Computed values

Within SevenNet-0 (machine-learned potential), Mn5Fe (space group Cmmm) is found to have a lowest optical phonon at the zone centre (negative if imaginary) of 97.98 cm⁻¹. Mn3N (space group P6322) was studied in HSE06 (remark: not the ground state; doubtful), where its lowest optical phonon at the zone centre (negative if imaginary) equals -191.3 cm⁻¹. Within r2SCAN, ScTaAg8 (space group P4/m) is found to have an energy of formation of 0.08 eV/atom. wurtzite BP (under biaxial strain of -2% in the (0001) plane) was studied in r2SCAN, where its strain normal to the (0001) plane equals 0.186 %. BaPd2Zn (space group R-3m) was studied in r2SCAN, where its resistivity from phonons at 300 K (in the basal plane) equals 9.697 μΩ cm, its resistivity from phonons at 300 K (along c) equals 30.65 μΩ cm, its electron-phonon coupling constant λ equals 0.245 and its electrons' mean free path at 300 K equals 13.39 nm. WTa2VC3 (space group R3m) was studied in PBEsol, where its phonon-limited resistivity at 300 K equals 52.2 μΩ cm. ZrNb5N6 (space group R32) was studied in SCAN, where its density of states within about 0.4 eV of the Fermi level equals 0.309 states/eV per atom. CaMg2S3 (space group P-3m1) was studied in HSE06, where its computed band gap equals 3.87 eV. Fe3MgSn2 (space group P6/mmm) was studied in optPBE-vdW, where its net moment equals 0.92 μB/atom. Within HSE06, PbGeSi4 (space group Cm) is found to have a computed band gap of 0.52 eV. Within LDA, TiCl3 (space group R-3) (pressurized to 3 GPa) is found to have a computed band gap of 0.00 eV. RbKNaRhH6 (space group P3m1) was studied in rev-vdW-DF2, where its energy of formation equals -0.34 eV/atom. VRu (space group P4/mmm) was studied in r2SCAN, where its energy of formation equals -0.28 eV/atom. BiMoN3 (space group Pmc2_1) was studied in PET-OMat-S+D3(BJ) (machine-learned potential), where its shear modulus (Hill average) equals 39.96 GPa, its Young's modulus (Hill average) equals 103.5 GPa, its Poisson's ratio (Hill average) equals 0.296, its longitudinal speed of sound in a polycrystal equals 4.070 km/s, its transverse speed of sound in a polycrystal equals 2.192 km/s and its elastic Debye temperature equals 303.4 K. Within HSE03, Ni3Si (space group Pm-3m) (+2% uniaxial strain along [110], other dimensions held) is found to have a computed band gap of 0.00 eV. In the lab, unstrained Ni3Si (Pm-3m) shows a band gap of 0 eV (metallic, no gap). Within HSE06+D3, S (space group Cmme) is found to have a volume of 26.2 Å³/atom. In experiments on S (Fddd), the volume is 25.76 Å³/atom (298 K, diffraction).